Simulation summary

## LiNi4O5 (I4/m, tetragonal), element: Li
r2SCAN+U results
E_hull after complete Li extraction: 101 meV/atom

## KSbS2 (C2/c, monoclinic)
HSE results
calculated Eg: 2.30 eV
experiment: band gap = 1.67 eV (polycrystal, 300 K, database entry flagged as not calculated)

## antifluorite sodium telluride
r2SCANh results
calculated direct band gap: 3.13 eV
calculated band-gap energy (incl. SOC): 2.89 eV
density: 2.99 g/cm³
experiment: density = 2.9 g/cm³

## Gd2Mn2I (P63/mmc, hexagonal)
GGA-PBE results
largest atomic magnetic moment: 6.96 μB
magnetization: 1.35 T
Fermi-level spin polarization magnitude: 21 %

## orthorhombic neodymium chromite
r2SCAN linear response, mean field results
molecular-field Néel point from a linear-response calculation: 243 K

## potassium tetrafluoroferrate(III) (Pmm2, orthorhombic)
GGA-PBE results
magnetic moment: 0.27 μB/atom

## Mn3Fe2O2F8 (P42/mnm, tetragonal)
r2SCAN+U results
volume per atom: 12.2 Å³ per atom

## Ge2RuI6 (C2/m, monoclinic)
r2SCAN+rVV10 results
density: 5.49 g/cm³
cohesive energy per atom: 2.86 eV per atom